DFT results

[r2SCAN] antiferrodistortive SrTiO3: volume = 11.9 Å³ per atom [experimental value: volume = 11.84 Å³/atom (diffraction)]
[rigid-ion Morse (force field)] orthorhombic Li2GeO3 (No. 36): volume = 11.0 Å³ per atom [experimental value: volume = 10.66 Å³/atom (diffraction)]
[LDA] monoclinic Te4Sb3AsBr4 (No. 8): volume = 30.3 Å³ per atom
[PBEsol] tetragonal MnCo5Ni2 (No. 139): volume = 10.5 Å³ per atom
[PBEsol] monoclinic K2MgZnSTe2 (No. 8): volume = 30.1 Å³ per atom
[rev-vdW-DF2] triclinic Hf3SeS4Te (No. 1): volume = 24.6 Å³ per atom
[r2SCAN+D3(BJ)] 3R-TaS2 (No. 160), uniaxially strained by -1% along [0001]: volume = 19.2 Å³ per atom [experimental value: unstrained TaS2 (Fmm2): volume = 35.06 Å³/atom (diffraction)]
[r2SCAN+SOC] Sr2SnSiGe (Pm): volume = 27.7 Å³ per atom
[PBEsol] orthorhombic CdZn2S2Se (No. 21), ε_biax = +1% in the (001) plane: volume = 19.9 Å³ per atom
[r2SCAN] Li2AgAuHfS4 (I222): volume = 22.0 Å³ per atom
[PET-MAD-S 1.6 (machine-learned potential)] Al2B3N5 (I-4m2), -2% biaxial strain in the (100) plane: volume = 7.3 Å³ per atom
[HSE06] orthorhombic W2CoRh (No. 25): volume = 13.6 Å³ per atom
[PET-OMat-S+D3(BJ) (machine-learned potential)] tetragonal Zn3Se2Te (No. 119): volume = 24.5 Å³ per atom
[HISS] rhombohedral KFe2IO6 (No. 146): volume = 13.1 Å³ per atom
[MACE-MPA-0 (machine-learned potential)] hexagonal PtAu (No. 194): volume = 16.7 Å³ per atom
[r2SCAN+SOC] rhombohedral CaTaP2 (No. 166): volume = 19.2 Å³ per atom
[BLYP] rhombohedral ReB3 (No. 166): volume = 9.5 Å³ per atom
[LDA] beta1-Cu3Al (Fm-3m): volume = 11.6 Å³ per atom
[LDA] cubic Ti6Al2C (No. 225) (remark: doubtful): volume = 14.7 Å³ per atom
[PBEsol] monoclinic Ag4Au4SeS3 (No. 8): volume = 22.3 Å³ per atom
[PBEsol] Pd2PtAl3 (P4/mmm): volume = 14.2 Å³ per atom
[PET-OMat-S (machine-learned potential)] cubic MgHfAgZn (No. 216): volume = 18.3 Å³ per atom
[BEEF-vdW] Ti2WGe2Si4 (C222): volume = 14.5 Å³ per atom
[LDA] rhombohedral CuSiAsTe (No. 160): volume = 22.9 Å³ per atom